Computed values

When AlScN₂ (R-3m, #166) (biaxially strained by +2% in the (11-20) plane) is calculated with TPSS, the calculated E_g is 0.84 eV.
When InLaN₂ (P4/mmm, #123) (at p = 6 GPa) is calculated with PBEsol+D3, the calculated E_g is 0.00 eV.
When Sn₂CaSrO₆ (Fm-3m, #225) is calculated with HSE06, the calculated E_g is 3.34 eV.
We ran rev-vdW-DF2 on TaNbP2 (Pmm2) (+5.4% shear strain between [001] and [010]) and found that its calculated E_g is 0.00 eV.
We ran rVV10 on Cu₂Th (P6/mmm, #191) and found that its calculated E_g is 0.00 eV.
When TiSiC2 (R3m) (on the lattice of ZrSiC2) is calculated with PBEsol, the calculated E_g is 1.14 eV.
When NiAs2O4 (P42/mbc) is calculated with PBEsol, the calculated E_g is 0.59 eV.
When Al₂LuLaO₆ (I-42m, #121) (+2% strain along [110], no Poisson relaxation) is calculated with PBE, the calculated E_g is 3.90 eV.
We ran GW (G0W0 from LDA) on zirconium titanate (P-4m2, #115) (at p = 2 GPa) and found that its calculated E_g is 3.88 eV. Measurements on ZrTiO4 (alloy, Pbcn) at ambient pressure find a band gap of 3.65 eV (diffuse reflectance at room temperature).
When Sr2ZnMoO6 (Fm-3m) (+1% uniaxial strain along [001]) is calculated with PBE, the calculated E_g is 2.09 eV. In experiments on unstrained Sr2ZnMoO6 (I4/m), the band gap is 2.7 eV (powder, diffuse reflectance).
We ran rev-vdW-DF2 on SnGe3S4 (Pm) and found that its calculated E_g is 0.95 eV. Measurements on Ge0.75Sn0.25S (Pnma) find a band gap of 1.4 eV (nanostructure, diffuse reflectance).
We ran r2SCAN on rock-salt zinc oxide (Fm-3m, #225) and found that its calculated E_g is 1.51 eV. Measurements on ZnO (P63mc) find a band gap of 3.2 eV (300 K).
When Fe₃Y (R-3m, #166) (biaxially strained by +1% in the (0001) plane) is calculated with PBEsol, the calculated E_g is 0.00 eV.
When Zn₄ZrP₂Bi₂ (P4/mmm, #123) is calculated with PBEsol, the calculated E_g is 0.00 eV.
We ran BLYP on SnZnSe₂ (Pm, #6) and found that its calculated E_g is 0.70 eV.
When tungsten disulfide (P6₃/mmc, #194) is calculated with LDA, the calculated E_g is 0.81 eV. Measurements on it find a band gap of 1.4 eV (indirect, bulk).